CuAu-ordered GaAlN2, -1% biaxial strain in the (001) plane | vdW-DF | calculated minimum vertical band gap: 2.748 eV
InGaSeTe (R3m, no. 160), +1.5% biaxial strain in the (0001) plane, other dimensions held | PBE+D4 | elastic strain energy: 3.492 meV atom⁻¹ | mean in-plane stress σ_∥ (positive = tensile): 1.207 GPa
InAlP2 (P-4m2, no. 115) | DFT-PBE | elastic stiffness constant C33: 102.9 GPa | elastic stiffness constant C44: 49.31 GPa
Cd4SSe2Te (Cm, no. 8) | PET-MAD-S 1.6 (machine-learned potential) | atomic volume: 29.4 Å³/atom
AuAlTe2 (P3m1, no. 156) | r2SCAN+D3(BJ) | mean density of states in a window of roughly ±0.2 eV centred on E_F: 0.224 states/eV per atom | average band velocity magnitude at E_F: 3.131 10⁵ m/s
Ti2SSe3, two-dimensional (2D) nanosheet, on the lattice of Sn2SSe3 | rev-vdW-DF2 | electron affinity χ: 5.39 eV
Ba3HfTi2O9 (Pmm2, no. 25) | MACE-MPA-0 (machine-learned potential) | enthalpy of formation: -3.32 eV atom⁻¹
Fe2Pt3MnNi2 (Pmm2, no. 25) | DFT-PBEsol (remark: not the ground state) | mean density of states in a window of roughly ±0.2 eV centred on E_F: 0.960 states/eV per atom | spin polarization around the Fermi energy: -42.66 % | largest on-site spin moment: 3.244 μ_B
InB2N2P (Amm2, no. 38) | rVV10 | calculated bandgap energy: 0.54 eV
Sc3GaN4 (C2/m, no. 12) | MACE-MPA-0 (machine-learned potential) | enthalpy of formation: -1.45 eV atom⁻¹
RuNi3Si8 (C2/m, no. 12) | r2SCAN+rVV10 | mean density of states in a window of roughly ±0.4 eV centred on E_F: 0.190 states/eV per atom
Cs2PbClF6 (Fm-3m, no. 225) | DFT-r2SCAN | cell parameter a: 9.678 angstrom | mass density: 4.561 g/cm^3 | ⟨d_NN⟩: 2.419 angstrom
PtFe (Pm-3m) | DFT-PBEsol (remark: not the ground state) | magnetic moment per atom: 1.70 μB/atom; vs observed: PtFe (P4/mmm): saturation moment per atom 1.7 μB (magnetization)
InS, two-dimensional (2D) nanosheet, -0.75% uniaxial strain in its plane, at right angles to a shortest lattice vector | HSE06@PBE | electron affinity χ: 4.07 eV
HfZrGe2O8 (I-4, no. 82), -2.25% biaxial strain in the (001) plane | DFT-PBE | atomic volume: 10.4 Å³/atom
black As | PBE+D3(BJ) | cell parameter a: 3.744 angstrom | length of lattice vector b: 10.82 angstrom | c: 4.292 angstrom | mass density: 5.724 g/cm^3 | ⟨d_NN⟩: 2.484 angstrom | closest interatomic contact involving arsenic: 2.484 angstrom; vs observed: a = 3.63, b = 10.96, c = 4.45 Å (diffraction, on the paper's own axes), density 5.577 g/cm³ (arsenolamprite, X-ray density)